- SnSiO$_4$ (Cmmm, no. 65), neutral vacancy on the Si sublattice, under +2% of biaxial strain in the (001) plane ({001} on the underlying tetragonal axes), 24-atom cell, from the pure elements: PBEsol defect formation enthalpy ΔH$_f$ 13.5 eV
- silica (SiO$_2$) (C2, no. 5), Ga-on-Si substitution (site 3 of 3), 1 in 8: PBE+D3(BJ) total magnetization of the cell 1 Bohr magnetons, largest local spin magnetic moment μ$_{spin}$ 0.203 Bohr magnetons
- Bi$_2$Ca, thin (001)-oriented layer, about 9 Å thick, with La for the outermost Ca: PBEsol average nearest-neighbor distance 3.125 Å, vertical distance between the top and bottom atoms 6.909 Å, d$_{NN}$ between a substituted site and the rest of the film 3.267 Å
- hcp cobalt: PW91 DOS within ~0.2 eV of E$_F$ 0.911 states/eV per atom, mean Fermi speed 3.329 10⁵ m/s, spin polarisation of the electronic states near the Fermi level -65.09 %, largest local spin magnetic moment μ$_{spin}$ 1.568 Bohr magnetons; vs observed: ordered moment = 1.71 μB (powder, for Co)
- platinum (Pt), (111) surface plane, 6.9 Å film: PW91 DOS within ~0.2 eV of E$_F$ 2.213 states/eV per atom
- tetragonal zirconium trialuminide: PBEsol DOS within ~0.2 eV of E$_F$ 0.275 states/eV per atom
- galena (lead sulfide) (Fm$\bar{3}$m, no. 225): PBE lattice constant a 5.999 Å; vs observed: a = 5.94 Å (cubic)
- MoWTe$_4$ (Cm, no. 8), 2D sheet, 1 layer: BLYP E$_{vac}$ − E$_{VBM}$ 4.5 eV
- (100)-oriented o-hafnium oxide surface (Pca2$_1$, no. 29), 5.2 Å film: rSCAN (remark: doubtful: it includes the strain energy of another functional's geometry) specific surface energy 1.5 J m-2
- WSeTe, neutral Se vacancy in a sheet, 36-atom cell, from the pure elements: PBE (remark: doubtful: it includes the strain energy of another functional's geometry) defect formation enthalpy ΔH$_f$ 2.6 eV
- Na2ClBr (R-3m), (11-20) surface, 15.9 Å film: HSE06@PBE calculated direct gap E$_g$,dir 5.284 eV
- (11$\bar{2}$0)-oriented ZnCdBeSe$_3$ surface (P3m1, no. 156), 5.9 Å film: PET-OMAD-S+D3(BJ) (machine-learned potential) specific surface energy 0.6 J m-2
- tungsten phosphide (WP) (P$\bar{6}$m2, no. 187): PBEsol E$_{form}$ -0.5 eV/atom
- rock-salt strontium telluride (Fm$\bar{3}$m, no. 225): vdW-DF-C09 cell volume per atom 36 Å³ per atom
- Ga$_2$PN (P$\bar{4}$m2, no. 115): LDA mixing energy relative to GaN and GaP in the F$\bar{4}$3m structure 240.9 meV atom⁻¹
- MoWS$_4$ (P$\bar{3}$m1, no. 164), neutral interstitial S, 48-atom cell, from the pure elements: SevenNet-l3i5 (machine-learned potential) (remark: doubtful: it includes the strain energy of another functional's geometry) defect formation enthalpy ΔH$_f$ 3.5 eV
- FeNiAs4 (R-3m): LDA DOS within ~0.4 eV of E$_F$ 0.584 states/eV per atom
- (100)-oriented TiZrSi$_2$ surface (Pmn2$_1$, no. 31), 7.5 Å film: PBE E$_{vac}$ − E$_F$ 3.7 eV
- (10$\bar{1}$0)-oriented ZnNiLa surface (P$\bar{6}$2m, no. 189), 12.3 Å film: PBEsol average nearest-neighbor distance 2.655 Å, separation of the film's two opposite outermost atomic planes 11.00 Å, shortest interatomic contact 2.496 Å
- aluminum sulfide (Al$_2$S$_3$) (R$\bar{3}$c, no. 167), (10$\bar{1}$0) surface plane, 3.5 Å film: PBEsol specific surface energy 0.3 J m-2
- rock-salt LiCl (Fm-3m), neutral Cl vacancy, 54-atom cell: PBE0 calculated widest band gap in the vicinity of the Fermi level 4.539 eV, calculated energy gap between occupied and unoccupied states 2.158 eV, total magnetization of the cell 1 Bohr magnetons, largest local spin magnetic moment μ$_{spin}$ 0.008 Bohr magnetons; vs observed: undoped LiCl (Fm-3m): band gap = 9.4 eV
- HfSi$_4$C$_5$ (Imm2, no. 44): PBE lattice constant a 3.171 Å, b-axis lattice constant 16.25 Å, length of lattice vector c 4.461 Å, crystal density 5.071 g/cm3, average nearest-neighbor distance 1.918 Å, average distance between Hf and its 4 nearest neighbours 2.147 Å
- NbTaPdS$_6$ (Cm, no. 8), 2D sheet, 1 layer: PBE+D3(BJ) E$_{form}$ -0.8 eV/atom
- (11$\bar{2}$0)-oriented WHfN$_2$ surface (P$\bar{6}$m2, no. 187), 7.3 Å film: LDA (remark: doubtful: it includes the strain energy of another functional's geometry) specific surface energy 1.4 J m-2
- (100)-oriented NiCo$_2$Si$_6$ surface (Immm, no. 71), 5.7 Å film: PBEsol DOS within ~0.2 eV of E$_F$ 0.472 states/eV per atom
- tantalum arsenide (TaAs) (I4$_1$md, no. 109), (100) surface plane, 5.1 Å film: PBEsol E$_{vac}$ − E$_F$ 4.7 eV
- sodium chloride (NaCl), (001) surface plane, 8.4 Å film: PBE E$_{vac}$ − E$_{CBM}$ 1.7 eV; vs observed: NaCl (Fm-3m): electron affinity = 0.5 eV (single crystal, from Ag vacuum threshold minus Ag contact barrier, internal photoemission threshold)
- vacancy-ordered double perovskite Rb2TiCl6 (Fm-3m), (111) surface, 11.8 Å film: HSEsol E$_{vac}$ − E$_{VBM}$ 7.7 eV
- (001)-oriented B20 nickel monosilicide surface (P2$_1$3, no. 198), 6.8 Å film: r2SCAN E$_{vac}$ − E$_F$ 4.7 eV; vs observed: NiSi (Pnma): work function = 4.7 eV
- (100)-oriented InScLi$_2$O$_4$ surface (I$\bar{4}$m2, no. 119), 8.5 Å film: PBE E$_{vac}$ − E$_{CBM}$ 2.6 eV
- NiMnGe (P6$_3$/mmc, no. 194), Al-on-Ge substitution, under -2% of biaxial strain in the (0001) plane (on the ordered crystal's own axes), 25% Al: PBE DOS within ~0.4 eV of E$_F$ 0.664 states/eV per atom, spin polarisation of the electronic states near the Fermi level -20.28 %, total magnetization of the cell 11.59 Bohr magnetons, largest local spin magnetic moment μ$_{spin}$ 2.916 Bohr magnetons
- gallium nitride (GaN), (10$\bar{1}$0) surface plane, 5.5 Å film: PBEsol average nearest-neighbor distance 1.843 Å, separation of the film's two opposite outermost atomic planes 3.633 Å, shortest interatomic contact 1.818 Å